Computed values

Task: estimate the DFT-PBEsol result for a neutral Si vacancy (6-fold site) in GeSi2N4 [Imma] (28-atom cell).
Answer: theoretical energy of the lowest unoccupied state relative to the highest occupied state 0.000 eV

Task: estimate the PET-OMat-S+D3(BJ) (machine-learned potential) result for a neutral S vacancy (next to 6 Mg) in Mg3ZnS4 [Pm-3m] (32-atom cell, from the pure elements).
Answer: formation energy E_f 4.66 eV

Q: What does DFT (LDA) give for neutral Mg_Au in B2 MgAu (32-atom simulation cell)?
A: The DOS near EF (about ±0.4 eV) is 0.289 states/eV per atom.

Q: What does DFT-PBEsol give for the (0001) surface of BaPb3 [R-3m] (14.3 Å film)?
A: The WF is 3.22 eV.

Task: estimate the PBE+D3(BJ) result for the (100) surface plane of tetragonal Sr-Ga compound SrGa4 [I4/mmm, No. 139] (8.8 Å slab) (remark: doubtful).
Answer: DOS near EF (about ±0.2 eV) 0.385 states/eV per atom

Task: estimate the MACE-MPA-0+D3(BJ) (machine-learned potential) result for the (010) surface of NaNO2 [Imm2] (8.2 Å film).
Answer: γ_surf 0.56 J/m²

Task: estimate the MACE-MPA-0 (machine-learned potential) result for neutral O_i in monoclinic ordered Mg3Sb0.5As1.5 [Cm, No. 8] (30-atom supercell, elemental reference states).
Answer: formation energy E_f -3.39 eV

Q: What does DFT-HSE06 give for NaPH6 [R-3m]?
A: The theoretical band gap is 1.42 eV.

Task: estimate the r2SCAN+D3(BJ) result for δ-GaSe [P6_3mc, No. 186].
Answer: volume per atom 24.5 Å3/atom
Experimentally, it has a volume of 24.41 Å³/atom (diffraction).

Task: estimate the SevenNet-0+D3(BJ) (machine-learned potential) result for monoclinic BiSb3S3Te3 [Cm, No. 8].
Answer: Hill-averaged shear modulus GH 9.97 GPa, VRH Young's modulus 27.56 GPa and Poisson's ratio (Voigt–Reuss–Hill average) 0.382

Task: estimate the PET-OMat-S (machine-learned potential) result for wurtzite InP [P63mc].
Answer: volume per atom 26.4 Å3/atom
Experimentally, InP (F-43m) has a volume of 25.41 Å³/atom (diffraction).

Q: What does PBE0@PBE give for the (100) surface plane of tetragonal Ga3As2P [I-4m2, No. 119] (10.0 Å slab)?
A: The theoretical band gap is 2.15 eV.

Task: estimate the PBE+D3(BJ) result for a 2D sheet of monoclinic ordered In0.25Ga0.75Se [Cm, No. 8] (2L) (remark: doubtful).
Answer: EA 4.33 eV

Task: estimate the DFT-PBEsol result for the (001) surface plane of monoclinic TiGeSi [C2/c, No. 15] (10.7 Å slab).
Answer: DOS near EF (about ±0.2 eV) 0.623 states/eV per atom

Task: estimate the DFT-PBE result for a neutral In vacancy (next to 4 As) in In2Ga4As5Sb [P3m1] (36-atom cell) (remark: doubtful: the moment doesn't fit the electron count, so bands are partly filled on this k-mesh).
Answer: M_tot per cell 0.777 μB and largest local magnetic moment (spin contribution) 0.134 μB

Task: estimate the PET-OMAD-S (machine-learned potential) result for the (110) surface plane of tetragonal magnesium tin sulfide (MgSnS2) [P4/mmm, No. 123] (11.2 Å slab).
Answer: γ_surf 0.17 J/m²

Q: What does DFT-PBEsol give for neutral Re_Ru in hexagonal Re-Ru compound ReRu3 [P6_3/mmc, No. 194] (Re-rich case, periodic cell with 24 atoms)?
A: The formation energy E_f is -0.08 eV.

Q: What does PET-MAD-S 1.6 (machine-learned potential) give for MgCdSe2 [R3m]?
A: The volume per atom is 27.5 Å3/atom.

Q: What does DFT-PBEsol give for cubic Eu4Cl5F3 [P-43m, No. 215]?
A: The crystallographic density Dx is 5.119 g/cm³, the mean nearest-neighbour (NN) spacing is 2.784 angstrom, the a-axis lattice constant is 6.489 angstrom, the F–neighbour distance averaged over the 4 closest atoms is 2.784 angstrom and the Cl–neighbour distance averaged over the 4 closest atoms is 2.826 angstrom.

Q: What does DFT (LDA) give for orthorhombic ordered Sn0.25Si0.25Ge0.5O2 [Pmmm, No. 47] (remark: doubtful: it includes the strain energy of another functional's geometry)?
A: The enthalpy of formation is -2.17 eV per atom.

Q: What does DFT-PBE give for the (110) surface plane of zinc selenide (ZnSe) (15.9 Å slab)?
A: The IP is 5.85 eV.
When the (110) surface of ZnSe (F-43m) is measured, the ionisation energy is 6.82 eV ((110) face).

Q: What does DFT-r2SCAN give for neutral V_Cd (next to 4 Te) in rhombohedral ordered Cd0.5Hg0.5Se0.25Te0.75 [R3m, No. 160] (32-atom simulation cell)?
A: The mean radial displacement of the defect's first coordination shell (positive outward) is -0.240 angstrom and the displacement d_max of the most displaced host atom is 0.296 angstrom.

Q: What does SevenNet-0 (machine-learned potential) give for P_Ge in tetragonal Ge2SiC [P-4m2, No. 115] (1 in every 16 substituted) (remark: doubtful: it relaxed to a cell whose proportions differ from the given one's by over 8%)?
A: The ΔE_sub is -0.40 eV.

Task: estimate the DFT-PBE result for the (110) surface plane of orthorhombic Sc-Zr-Ga compound ScZrGa2 [Pmmm, No. 47] (4.8 Å slab).
Answer: DOS near EF (about ±0.2 eV) 0.983 states/eV per atom

Task: estimate the vdW-DF-C09 result for trigonal Ta2O3Se [P3m1, No. 156].
Answer: theoretical band gap 0.00 eV

Q: What does DFT-HSE06 give for a 2D sheet of monoclinic BiSb3Se2Te4 [Cm, No. 8] (1-layer-thick film)?
A: The theoretical band gap is 1.07 eV.

Task: estimate the DFT-PBE result for HgAs2O6 [P-31m] (remark: doubtful).
Answer: mean high-frequency relative permittivity 5.166 and mean long-wavelength refractive index 2.273

Q: What does PBE+D3(BJ) give for a sheet of NbMoSe4 [Pmmn] (1 layer)?
A: The DOS near EF (about ±0.2 eV) is 0.682 states/eV per atom.

Task: estimate the DFT-PBEsol result for the (110) surface plane of CsCl-type MgPd (4.5 Å slab).
Answer: WF 3.61 eV

Q: What does DFT-r2SCAN give for the (10-10) surface plane of hexagonal CsCdBr3 (19.8 Å slab)?
A: The EA is 2.42 eV.

Q: What does DFT-PBE give for monoclinic ordered ScAl0.5In0.5O3 [Cm, No. 8]?
A: The hole effective mass mh* harmonically averaged over directions is 2.463 m_0.

Task: estimate the DFT-r2SCAN result for As_S (site 1 of 2) in hexagonal WSeS [P-6m2, No. 187] (1 in every 12 substituted) (remark: doubtful).
Answer: M_tot per cell 0.010 μB and largest local magnetic moment (spin contribution) 0.002 μB